| Crystal | Space group | Case | measured | Functional | Remark | Theoretical minimum direct energy gap [eV] |
|---|---|---|---|---|---|---|
| AlIn₂As₃ | No. 156 | - | - | DFT-PBE | doubtful: the gap is so narrow that the bands may be crossed or inverted | 0.048 |
| MoO₂ | - | nanosheet, biaxial strain ε_∥ = +2% | - | DFT-HSE06 | - | 2.542 |
| HfO2 | P42/nmc | +0.75% biaxial strain in the (001) plane | unstrained HfO2 (monoclinic, P21/c): smallest direct gap 5.61 eV (powder, 300 K, diffuse reflectance) | SCAN | - | 5.130 |
| SiGe | No. 119 | - | - | DFT (LDA) | - | 0.471 |
| GeSi5N8 | Pm | +2% biaxial strain in the (001) plane, other dimensions held | - | HSE06@PBE | - | 5.433 |
| rutile TiO₂ | No. 136 | - | smallest direct gap 3.2 eV (rutile) | GW (G0W0 from PBE) | - | 3.039 |
| CaF₂ | No. 225 | - | smallest direct gap 12.1 eV (far-UV reflectance) | DFT-PBEsol | - | 7.475 |
| AuNaBr₂ | No. 166 | pressurized to 2 GPa | - | optB88-vdW | - | 1.046 |
| Bi₄S₃Te₃ | No. 160 | +1% [11̄00] uniaxial strain | unstrained Bi2Te1.5S1.5 (alloy, R-3m): band gap 0.2 eV (ARPES at 10-80 K) | PBE+D3(BJ) | - | 0.281 |
| AlGa₂P₃ | No. 119 | pressurized to 2 GPa | - | PBE0@PBE | - | 3.146 |
| Rb4PtPdC4 | P-3m1 | on the lattice of Cs4PtPdC4 | - | WC | - | 1.268 |
| GaInS₃ | No. 161 | - | GaInS3 (P61): band gap 2.73 eV (imaging spectroscopic ellipsometry) | GW (G0W0 from PBEsol) | - | 1.080 |
| TaAgO₃ | No. 167 | +4.5% axial strain along [11̄00] at fixed cross-section | - | DFT-PBEsol | - | 1.761 |
| Ti₂LaKO₆ | No. 123 | - | - | HSE03 | - | 3.261 |
| orthorhombic perovskite TiBaO₃ | - | +1.2% (001) biaxial strain | unstrained TiBaO3 (P4mm): smallest direct gap 3.05 eV (298 K, optical absorption) | HSEsol | - | 3.789 |
| SnZrHfO₆ | No. 156 | pressurized to 2.5 GPa | - | HSE06@PBE | - | 4.658 |